{"formula": "La-Ag-In-Ga compound LaAgInGa2", "sg": "Imm2", "xc": "PBEsol", "computed electronic band gap [eV]": 0.00}
{"formula": "lanthanum ruthenium silicide (LaRu2Si)", "sg": "Cmcm", "case": "under 16 GPa pressure", "xc": "r2SCAN+rVV10", "computed electronic band gap [eV]": 0.00}
{"formula": "Nb3Al2Mo4", "sg": "P-3m1", "case": "-4.5% uniaxial strain along [1-100], other dimensions held", "xc": "HSE06", "computed electronic band gap [eV]": 0.00}
{"formula": "MnFe11Ir4", "sg": "Pm-3m", "case": "-0.8% biaxial strain in the (001) plane", "xc": "PBEsol", "computed electronic band gap [eV]": 0.00}
{"formula": "palladium chromium telluride (PdCr2Te4)", "sg": "C2/m", "case": "same cell size and shape as PdTi2Te4", "xc": "PBEsol", "computed electronic band gap [eV]": 0.00}
{"formula": "C20H14N2O2", "sg": "P-1", "xc": "HSE06+D3(BJ)", "computed electronic band gap [eV]": 2.62}
{"formula": "Ga2SeS", "sg": "R3m", "case": "+2% biaxial strain in the (0001) plane", "xc": "GW (G₀W₀@PBEsol)", "computed electronic band gap [eV]": 1.71}
{"formula": "barium lanthanum silver selenide (BaLaAgSe3)", "sg": "P21/m", "xc": "HSE06", "computed electronic band gap [eV]": 1.93}
{"formula": "perovskite KTaO3", "case": "biaxially strained by -0.5% in the (110) plane", "xc": "r²SCAN", "computed electronic band gap [eV]": 2.58, "measured": "unstrained KTaO3 (Pm-3m): band gap = 3.6 eV (powder, diffuse reflectance absorption spectroscopy)"}
{"formula": "MoTaS4", "sg": "P-6m2", "case": "-1.5% uniaxial strain along [0001], other dimensions held", "xc": "PBEsol+DMFT", "computed electronic band gap [eV]": 0.00}
{"formula": "lead indium oxide (PbIn2O4)", "sg": "Fd-3m", "case": "same cell size and shape as CaIn2O4", "xc": "LDA (VWN)", "computed electronic band gap [eV]": 2.14}
{"formula": "Mn-Ir compound MnIr3", "sg": "I4/mmm", "case": "magnetic configuration: parallel", "xc": "HSE06", "computed electronic band gap [eV]": 0.00}
{"formula": "TiZr2S5Se", "sg": "Cm", "xc": "r2SCAN+D3(BJ)", "computed electronic band gap [eV]": 0.68}
{"formula": "27R-SiC", "sg": "R3m", "xc": "MGGAC", "computed electronic band gap [eV]": 2.79, "measured": "SiC (α (mainly 6H), P63mc): band gap = 2.86 eV (298 K)"}
{"formula": "GeBi2Te4", "sg": "R-3m", "case": "biaxially strained by +1% in the (10-10) plane", "xc": "HSE06", "computed electronic band gap [eV]": 1.09, "measured": "unstrained GeBi2Te4 (trigonal, R-3m): band gap = 0.19 eV"}
{"formula": "Co7Ni5", "sg": "Pmm2", "case": "+3% uniaxial strain along [001]", "xc": "HSE06", "computed electronic band gap [eV]": 0.00}
{"formula": "LiBa4TaNb2O12", "sg": "I4/mmm", "xc": "HSE06", "computed electronic band gap [eV]": 4.09}
{"formula": "hexagonal TaSi2", "case": "+2% [11-20] uniaxial strain", "xc": "HSE06", "computed electronic band gap [eV]": 0.00, "measured": "unstrained TaSi2 (P6422): band gap = 0 eV (a metal, no gap)"}
{"formula": "Zr5Cu2Al", "sg": "I4/mmm", "xc": "rSCAN", "computed electronic band gap [eV]": 0.00}
{"formula": "ZrHf2SeS5", "sg": "Cm", "xc": "HSE06", "computed electronic band gap [eV]": 1.66}
{"formula": "Al2NP", "sg": "R3m", "case": "biaxially strained by +1.6% in the (10-10) plane", "xc": "rev-vdW-DF2", "computed electronic band gap [eV]": 0.00}
{"formula": "Cu2HgSiS4", "sg": "I-42m", "case": "under 2 GPa pressure", "xc": "r2SCANh", "computed electronic band gap [eV]": 1.49}
{"formula": "Mg-Y-Ni compound MgY2Ni9", "sg": "R3m", "case": "under biaxial strain of +1.5% in the (10-10) plane, other dimensions fixed", "xc": "HSE06", "computed electronic band gap [eV]": 0.00}
{"formula": "lead magnesium selenide (PbMgSe2)", "sg": "Amm2", "case": "same cell size and shape as PbCdSe2", "xc": "GW (G₀W₀@r2SCAN)", "computed electronic band gap [eV]": 1.35}
{"formula": "NiPd3", "sg": "Cmmm", "xc": "r²SCAN", "computed electronic band gap [eV]": 0.00}
{"formula": "cobalt silicide (Co3Si)", "sg": "P63/mmc", "xc": "HSE06", "computed electronic band gap [eV]": 0.00, "measured": "Co3Si (phase not stated): band gap = 0 eV (metallic, no gap)"}
{"formula": "Hf4Ru3Zn", "sg": "P4/mmm", "case": "at 2 GPa", "xc": "AM05", "computed electronic band gap [eV]": 0.00}
{"formula": "BaAg2GeSe4", "sg": "I-42m", "case": "same cell size and shape as BaAg2SiSe4", "xc": "mBEEF", "computed electronic band gap [eV]": 0.54, "measured": "unstrained BaAg2GeSe4 (I222): band gap = 1.57 eV (298 K, diffuse reflectance)"}
{"formula": "potassium lithium niobium sulfide (KLiNb2S6)", "sg": "R3", "case": "biaxially strained by +2% in the (10-10) plane", "xc": "HSE06", "computed electronic band gap [eV]": 2.00}
{"formula": "Ag2SiO3", "sg": "P212121", "case": "+1.6% [010] uniaxial strain", "xc": "HSE06", "computed electronic band gap [eV]": 2.11}
{"formula": "Hf2ZrSe4Te2", "sg": "Cm", "xc": "r2SCAN+D3(BJ)", "remark": "doubtful: the gap is so narrow that the bands may be crossed or inverted", "computed electronic band gap [eV]": 0.11}
{"formula": "potassium iridium telluride (KIrTe2)", "sg": "R-3m", "xc": "GW (G₀W₀@HSE06)", "computed electronic band gap [eV]": 1.73}